In2AlAs3 [I4/mmm, No. 139] by GGA-PBEsol => mean density of states in a window of roughly ±0.2 eV centred on E_F 0.497 states/eV per atom
Au2Ag3 [Immm, No. 71] by PET-OMAD-S (machine-learned potential) => formation energy per atom -0.05 eV/atom
C2H6Cd [P2_1/c, No. 14], 2 GPa by rVV10 => volume per atom 9.1 Å³/atom; vs experiment: C2H6Cd (P21/c) at ambient pressure: volume = 11.16 Å³/atom (150 K, diffraction)
MgMnCoPt [P-43m, No. 215] by GGA-PBEsol => volume per atom 13.2 Å³/atom
BeCu2SiTeSe3 [Pm, No. 6] by PET-OMat-S (machine-learned potential) => volume per atom 21.8 Å³/atom
CdZn7Te8 [P3m1, No. 156] by HSE => computed minimum direct band gap 1.875 eV
YSc2InN4 [Cm, No. 8] by r²SCAN => computed minimum direct band gap 1.791 eV
HP1-silicon disulfide by vdW-DF-C09 => effective mass of electrons 0.51 m₀
CdHg2S2Se [Cmc2_1, No. 36] by PET-MAD-S 1.6 (machine-learned potential) => lowest zone-center optical phonon frequency (negative if imaginary) 23.30 cm⁻¹
Al4BSb5 [I-4m2, No. 119] by LAK => formation energy per atom -0.02 eV/atom
BaSrTa2O6 [P4/mmm, No. 123] by mBEEF => volume per atom 13.4 Å³/atom
Mn3FePt4 [P4/mmm] by PBEsol+DMFT (remark: not the ground state) => maximum dynamically screened moment of a d shell in the paramagnetic state 3.850 μ_B, maximum equal-time d-shell moment 3.967 μ_B
Na2SrSe2 [P-3m1, No. 164], -1% equibiaxial strain in (11-20) by GGA-PBEsol (remark: doubtful: two programs disagree under PBEsol) => orientationally averaged effective hole mass (harmonic average) 0.708 m₀
YHCl2 [P6_3/mmc, No. 194], uniaxial [1-100] strain of +1% by HSE06+D3(BJ) => computed band gap 5.30 eV
half-Heusler ScNiSb by AM05+U => B_0 115 GPa
WCu7 [Fm-3m, No. 225] by MACE-MPA-0 (machine-learned potential) => speed of sound (longitudinal, polycrystalline) 4.526 km/s, speed of sound (shear waves, polycrystal) 2.100 km/s, θ_D from the mean sound velocity 302.6 K
MgHF [Pmn21] by G0W0+BSE => median optical transition energy 8.481 eV
SrWO4 (strontium tungstate) [P2/c, No. 13], uniaxial [001] strain of +3% by GGA-PBEsol => longest O bond length in the first coordination shell 1.914 Å, mean strain normal to the load axis -1.228 %
La2TaN3O [Immm, No. 71] by MACE-MPA-0 (machine-learned potential) => lowest zone-center optical phonon frequency (negative if imaginary) -92.71 cm⁻¹
Sc2In2Al3N7 [Cm, No. 8], uniaxial [010] strain of -2.4% by HSE => computed band gap 3.03 eV
C6H12N2S4 [P-1, No. 2] by PBEsol+D3 => effective mass of electrons 0.65 m₀
CH8N4O4S [P-1], at 1 GPa by r2SCAN+D3(BJ) => computed minimum direct band gap 5.908 eV
C4H2N2Se4 [P2_1/c, No. 14], 4.5 GPa by rVV10 => mean density of states in a window of roughly ±0.4 eV centred on E_F 0.252 states/eV per atom
InSeO3H [P-1, No. 2] by HSE => computed minimum direct band gap 3.624 eV, median optical transition energy 8.608 eV